Computed values

PBEsol+SOC run on trigonal K3Nb2BiO9 (P-3m1), substitutional N impurity at the O site (next to 2 Nb), 1 in 18 finished: total spin moment per cell = 1 μB, largest atomic spin magnetic moment = 0.493 μB, maximum on-site orbital magnetic moment (absolute value) = 0.001 μB
PBEsol run on tetragonal W2RuAl5 (P4/mmm), substitutional Sn impurity at the Al site (next to 8 Al and 4 W), 1 in 20 finished: D(E) averaged from about 0.4 eV below to about 0.4 eV above EF = 0.629 states/eV per atom
LDA+U run on triclinic MnAs2F12 (P-1), sheet, 1 layer finished: electron affinity = 6.25 eV
PBEsol run on MgAg2SiTe4 (I-42m), (100) surface, 9.4 Å film (remark: doubtful: the cells may differ in a second way, such as a distortion that only some of them made, so their differences needn't come from the stated change) finished: γ_surf = 0.56 J/m2
MACE-MPA-0 (machine-learned potential) run on tetragonal CaGeO3 (I4/mcm) finished: mean atomic volume = 10.8 Å^3/atom; vs measured: CaGeO3 (Pnma): volume 10.32 Å³/atom (diffraction)
EAM (force field) run on Ta3Mo5 (I4/mmm) finished: lowest optical phonon frequency at Γ (imaginary shown as negative) = 110.6 cm^-1
rev-vdW-DF2 run on BaSnBi2, (001) film, about 9 Å thick (on the ordered crystal's own axes), with As for the outermost Bi (remark: doubtful: the cells may differ in a second way, such as a distortion that only some of them made, so their differences needn't come from the stated change) finished: E_vac − EF = 3.93 eV
HSE06 run on tetragonal La2Sc2In2O (I4/mmm) finished: D(E) averaged from about 0.4 eV below to about 0.4 eV above EF = 0.354 states/eV per atom